Simulation summary

| crystal | symmetry | method | result | experiment |
|---|---|---|---|---|
| TlCl | Pm-3m | HSE | calculated band gap 2.73 eV | band gap = 3.2 eV (single crystal, luminescence excitation spectra) |
| Fe4 Ru1 Zr1 | F-43m | r²SCAN | calculated band gap 0.00 eV | - |
| Au1 Tl1 Y1 | P-62m | r²SCAN | net moment 0.00 μB/atom | - |
| Br1 Ca1 O6 | P21/m | r²SCAN | largest atomic moment 0.30 μB; magnetisation 0.00 T; lead of parallel spins over the best other order -2 meV per magnetic atom | - |
| Cs1 Cu1 Se3 Zr1 | Cmcm | r²SCAN | net moment 0.00 μB/atom | - |
| Mg6 S9 Y2 | P-31m | HSE | net moment 0.00 μB/atom | - |
| K2Mn(SO4)2·2H2O | P-1 | a test of r2SCAN+U's magnetic order (no splitting calculated) | mean altermagnetic splitting in HSE06 0.000 eV | - |
| ordered Sr0.75Ca0.25O | Pm-3m | r2SCAN+rVV10 | net moment 0.00 μB/atom | - |
| La1 Li1 O6 Ti2 | Pmc21 | r²SCAN | density 4.89 g/cm³; energy above competing phases 27 meV/atom; cohesive energy 6.53 eV/atom | - |
| CsCdBr3 (cesium cadmium bromide) | Pnma | HSEsol | volume 33.3 Å³/atom | CsCdBr3 (P63mc): volume = 34.87 Å³/atom (293 K, diffraction) |
| RbAuCl4 (rubidium tetrachloroaurate) | C2/c | HSE | calculated least direct gap 3.20 eV | - |
| As1 Au2 K1 P2 | C2/c | r2SCAN+rVV10 | net moment 0.00 μB/atom | - |